First-principles data

tetragonal Pb2ZrTiO6 in P4/mmm, at p = 2.5 GPa | DFT-PBE | calculated lowest direct bandgap: 1.700 eV
trigonal HgZn5S6 in P3m1 | PBEsol+U | m_e*: 0.19 m_e
tetragonal GeBi2Te4 in I-4m2 | rSCAN (remark: doubtful: it includes the strain energy of another functional's geometry) | formation energy: -0.05 eV/atom [experimental value: GeBi2Te4 (R-3m): formation enthalpy -149.8 kJ/mol (powder, 298 K, EMF of concentration cells)]
orthorhombic TiVO4 in Pmn21 | DFT-PBE | crystal density: 4.341 g/cm^3 | nearest-neighbor distance averaged over all atoms: 1.907 Å | unit-cell parameter a: 2.903 Å | b: 9.273 Å | lattice parameter c: 4.627 Å | shortest interatomic distance involving V: 1.875 Å
rhombohedral InGa3AlP5 in R3m, biaxially strained by +2.25% in the (0001) plane | DFT-r2SCAN | average volume per atom: 22.1 Å³ per atom
wurtzite InN in P63mc | DFT-PBEsol | crystal density: 6.888 g/cm^3 | nearest-neighbor distance averaged over all atoms: 2.159 Å | unit-cell parameter a: 3.541 Å | lattice parameter c: 5.721 Å | mean distance d_avg of the 4 nearest atoms from the In site: 2.161 Å [experimental value: density 6.88 g/cm³, a = 3.545, c = 5.703 Å (wurtzite, 298 K)]
CaBaTi2O6 in P4/mmm | PBEsol+U (remark: doubtful) | harmonic average of the effective mass of holes over crystal directions: 1.134 m_e
CaCl2-type VO2 in Pnnm | DFT-PBE | formation energy: -2.52 eV/atom [experimental value: VO2 (II): formation enthalpy -721 kJ/mol (298 K)]